Crystal	Space group	System	Theory	Remark	Computed VBM–CBM gap [eV]	measured
ordered Si0.5Ge0.5	P-6m2	+2.4% biaxial strain in the (10-10) plane	PBE	-	0.0	Si0.5Ge0.5 (alloy, amorphous): optical gap 1.43 eV (film, hydrogenated a-Si,Ge:H, about 50 at.% Ge, magnetron sputtered, Tauc plot)
lithium tantalate	Cmcm	-	HSE06@PBE	-	5.6	LiTaO3 (R3c): band gap 4.71 eV (UV absorption edge)
AlB7As8	Pmm2	-	r2SCAN+D3(BJ)	-	0.5	-
lithium orthothiophosphate	I-42m	-	HSE06@PBE	-	3.9	-
HgF2	Fm-3m	at 10 GPa	PBEsol	doubtful	0.8	-
TiCuAl	I4mm	-	PBEsol	-	0.0	-
ordered Ge0.9Si0.1	Imm2	-	PBE+rVV10L	-	0.2	-
Hf3 S4 Se2	P-3m1	-	LDA	doubtful: the gap is so narrow that the bands may be crossed or inverted	0.0	-
ordered Cd0.5Zn0.5Se	P3m1	on the lattice of CdZnS2	HSEsol	-	2.1	unstrained Cd0.5Zn0.5Se (alloy, F-43m): band gap 2.1 eV (experimental value quoted from Adachi's 2009 compilation)
fluorite-type strontium fluoride	-	+0.8% biaxial strain in the (110) plane	PBE+D3(BJ)	-	6.9	-
bismuth oxyselenide	I4/mmm	-	r2SCAN+D4	-	0.9	-
Bi2Sb2S3Se3	R3m	at 1 GPa	HSE03	-	0.5	-
gamma-In2S3	P-3m1	-	GW (G0W0 from LDA)	-	1.2	In2S3 (γ, P-3m1): optical gap 1.88 eV (300 K, As-doped, absorption)
W6Cr7	R-3m	+1.5% biaxial strain in the (0001) plane, other dimensions held	PBE	-	0.0	-
BaPbHf2O6	P4/mmm	-	HSE06@PBE	-	4.9	-
Ba1 Ca1 I1 N1	Pmm2	at 4 GPa	PBE	-	0.0	-
Al1 As1 Ga1 N1	Pmm2	-	PBE	-	0.0	-
ilmenite-type magnesium metagermanate	-	-	GW (G0W0 from PBEsol)	-	6.3	MgGeO3 (Pbca): optical gap 5.68 eV (polycrystal, 295 K, diffuse reflectance)
Al1 O6 Pb2 Ta1	P4/mmm	-	GW (G0W0 from PBEsol)	-	2.9	-
As1 Ga4 N2 P1	P3m1	+2.25% uniaxial strain along [0001]	r2SCAN	-	0.0	-
Pb2SrHfO6	Fm-3m	-	r2SCAN	-	0.0	-
ordered In0.4Al0.6As	R3m	-3% biaxial strain in the (0001) plane	PBEsol	-	0.6	-
LaFeTe3	Pm-3m	-	LDA	-	0.0	-
Zn5S3Se2	R3m	-	optB88-vdW	-	1.5	-
paraelectric LN	-	+3% biaxial strain in the (0001) plane	HSE06@PBE	-	4.5	unstrained LiNbO3 (R3c): band gap 4.0 eV (approximate)
Lu2YSc3O9	P3m1	on the lattice of La2YSc3O9	HSE06	-	4.8	-
Ga2AlAs3	Imm2	-0.8% biaxial strain in the (001) plane	HSEsol	-	1.7	-
tin	R-3	-	TPSS	-	0.0	Sn (α, Fd-3m): band gap 0.0 eV (0 K)
Al4 As7 Ga3	R3m	R3m order with 14% unlike pairs	HSE06	-	1.6	-
aluminium niobate	Cmmm	+1.6% biaxial strain in the (010) plane	GW (G0W0 from PBE)	-	2.9	-
Mo1 S3 Se1 V1	P3m1	-0.75% uniaxial strain along [1-100]	vdW-DF2	-	0.0	-
ordered Sn0.25Ge0.625Si0.125	P3m1	+0.75% uniaxial strain along [0001]	PBEsol	-	0.0	-